With r2SCAN meta-GGA, we obtain for Mg2VO3 (Immm, no. 71) a largest local magnetic moment (spin contribution) of 2.283 μB.

Calculations on a neutral F vacancy (site 3 of 3) in Cs3YF6 (P-1) (30-atom cell) with r2SCAN+rVV10 (remark: doubtful: the result may have an error that comes from the set-up or the analysis) yield a largest local magnetic moment (spin contribution) of 0.048 μB.

Calculations on LiCe2O3H (Immm, no. 71) with HSE06 hybrid DFT yield a largest local magnetic moment (spin contribution) of 0.907 μB.

With HSE06+D3(BJ), we obtain for Cu3AgBr2Cl6 (Cm, no. 8) a largest local magnetic moment (spin contribution) of 0.628 μB.

With HISS, we obtain for CoNiCu2(11-20) (P-6m2, no. 187) (3.7 Å film) (remark: doubtful: the cells may be in different spin or electronic states, so their differences needn't come from the stated change) a largest local magnetic moment (spin contribution) of 1.995 μB.

Calculations on CrI3 (R-3, no. 148) with DFT-LDA yield a largest local magnetic moment (spin contribution) of 2.846 μB, a magnetocrystalline anisotropy energy (MAE, easy axis positive) of 0.126 meV per atom, a magnetocrystalline anisotropy constant K (K > 0 for an easy axis) of 0.587 MJ/m³ and a M_orb for the most magnetic atomic species of 0.094 μB. When it is measured, the ordered moment is 3 μB (for Cr, 4 K, neutron powder diffraction). When CrI3 (P3112) is measured, the magnetic anisotropy constant is 0.31 MJ/m³ (1.5 K, K1).

With r2SCAN meta-GGA, we obtain for the (010) surface of Cu3Nb2O8 (P-1) (14.4 Å film) (remark: not the ground state) a largest local magnetic moment (spin contribution) of 0.677 μB.

With DFT-LDA, we obtain for Ba2CuAgNi2F12 (C2, no. 5) a largest local magnetic moment (spin contribution) of 1.828 μB.